[PET-MAD-S 1.6 (machine-learned potential)] Pd2Ge in P4/nmm, -1.2% biaxial strain in the (001) plane: volume per atom = 15.3 A^3/atom
[PET-MAD-S 1.6 (machine-learned potential)] Pd₅Cu₄ in I4/mmm, +2% biaxial strain in the (100) plane: volume per atom = 13.8 A^3/atom
[GAM] SrV₁₀O₁₅ in Cmce (remark: doubtful: the cell isn't fully relaxed): volume per atom = 10.9 A^3/atom; vs observed: volume = 10.29 Å³/atom (diffraction)
[DFT (r2SCAN)] Co5Mo3 in P4/mmm (remark: not the ground state): volume per atom = 12.6 A^3/atom
[DFT-PBEsol] Au3Mg in I4/mmm, +2% uniaxial strain along [001]: volume per atom = 17.2 A^3/atom; vs observed: unstrained Au3Mg (Cmcm): volume = 16.92 Å³/atom (diffraction)
[PET-OMAD-S (machine-learned potential)] Au₂Ag₆Bi in Immm: volume per atom = 18.1 A^3/atom
[PET-OMat-S (machine-learned potential)] Mn2CoAl3 in P4/mmm, +3% biaxial strain in the (001) plane: volume per atom = 12.7 A^3/atom
[hybrid DFT (HSE06)] BeHgGe₂P₄ in Ama2: volume per atom = 19.7 A^3/atom